Al₄S₄TeSe [Cm, no. 8], -3% (100) biaxial strain by HSE06+D3(BJ) => volume 20.2 Å³/atom
WAlS₄ [C2/m, no. 12] by r2SCAN => volume 19.0 Å³/atom
Heusler FeCo₂Ge [Fm3̄m, no. 225] by LDA => volume 10.9 Å³/atom
In3Ga2Al2Sb7 [I-4m2] by HISS => volume 31.0 Å³/atom
RbTlIn₂Cl₄ [P2/m, no. 10], +1.2% (010) biaxial strain by PET-OMAD-S (machine-learned potential) => volume 32.4 Å³/atom
NbAgCo₄ [F4̄3m, no. 216] by HSE06 (remark: doubtful) => volume 13.8 Å³/atom
Rb6Cl2I3Br [C2] by r2SCAN => volume 44.2 Å³/atom
CuAu-ordered CuInS₂, +1.5% (110) biaxial strain by LC-ωPBE => volume 20.9 Å³/atom; vs expt.: unstrained CuInS2 (I-42d): volume = 21.20 Å³/atom (diffraction)
InGa₄P₂As₃ [R3m, no. 160], +2.4% (0001) biaxial strain by r2SCANh => volume 23.5 Å³/atom
ordered Mg₀.₇₅Zn₀.₂₅O [Pm3̄m, no. 221], -1.5% [111] uniaxial strain by rigid-ion Morse (force field) => volume 9.3 Å³/atom
ZrPtS₃Te [P3m1, no. 156] by vdW-DF2 => volume 25.5 Å³/atom
In2AlGa2P4As [Cm] by r2SCAN => volume 22.8 Å³/atom
CaPtSi₂ [P6₃/mmc, no. 194] by SOGGA => volume 17.5 Å³/atom
Ta₂W₃C₂N₃ [P3m1, no. 156] by PET-OMAD-S (machine-learned potential) => volume 10.4 Å³/atom
alpha-MoTe₂ by LDA => volume 24.1 Å³/atom; vs expt.: volume = 24.96 Å³/atom (diffraction)
SnPbAuBr₇ [P1, no. 1] by r2SCAN-L => volume 32.1 Å³/atom